Simulation summary

lanthanum gallium oxide La4Ga6O15 (Ima2, no. 46) by HSE06 => calculated band-gap energy 4.73 eV
Sr2CuGaO3S (P4/nmm, no. 129) by derived from AMSET without the carriers' screening of phonons (r2SCAN's bands fitted to HSE06's, with spin-orbit coupling), and from the phonons' Boltzmann equation (r2SCAN+rVV10) => p-type zT_max at 600 K with κ_lat extrapolated from 300 K 0.105
alpha-AgSbS2 (C2/c, no. 15) by r2SCAN+rVV10 => average volume per atom 23.2 Å³/atom [observed: volume = 23.17 Å³/atom (diffraction)]
cobalt palladium telluride CoPd2Te2 (Ibam, no. 72) by r2SCAN (remark: the magnetic order is undecided) => net magnetization 0.00 μ_B/atom
yttrium silver telluride YAgTe2 (P-42_1m, no. 113) by HSE06 => calculated band-gap energy 1.45 eV
Ca4Ru6O19 (I23), no spin by r2SCAN => ρ_calc 4.88 g/cc, energy of cohesion 5.12 eV atom⁻¹, DOS at E_F 0.696 per eV per atom
barium manganese telluride Ba2MnTe3 (Pnma, no. 62), temperature: 500, grain: 50 by Boltzmann equation in r2SCAN (remark: without scattering by spins) => r2SCAN BTE lattice thermal conductivity at 500 K, averaged over x, y and z 0.73 W m-1 K-1, 500 K lattice thermal conductivity (LTC) in the lowest-κ direction from r2SCAN Boltzmann transport calculations 0.59 W m-1 K-1, max/min LTC anisotropy at 500 K (DFT-r2SCAN + BTE) 1.67, isotropically averaged lattice contribution to the thermal conductivity at 500 K for a crystallite size of 50 nm (Boltzmann equation, r2SCAN functional) 0.590 W m-1 K-1
La5RhIn2 (I4/mcm) by r2SCAN+rVV10 => formation energy -0.54 eV atom⁻¹
cadmium beryllium telluride Cd4BeTe5 (I-4, no. 82), (310) surface plane by r2SCAN+rVV10 => surface formation energy 0.50 J/m^2
Bi2Sb2Se3 (R-3m, no. 166) by r2SCAN+D4 => net magnetization 0.00 μ_B/atom
TmIr3Ge7 (R-3c) by r2SCAN => daylight transmittance at a film thickness of 10 nm 19 %, negative of the ratio of the real to the imaginary part of the permittivity at 633 nm 0.00, spectral reflectance at 633 nm 50 %, polarised reflectance contrast ΔR at 633 nm 3 points, mean imaginary relative permittivity ε″ due to interband transitions in the 800–2500 nm range 15.6, spectrally averaged (700–1350 nm) volume-normalised absorption of a small nanosphere in water 2.34 μm² per μm³
V10Ge3Si3 (Fmm2, no. 42), wavelength: 800, thickness: 10 by r2SCAN, from the optical spectrum => intraband plasma frequency 1.57 eV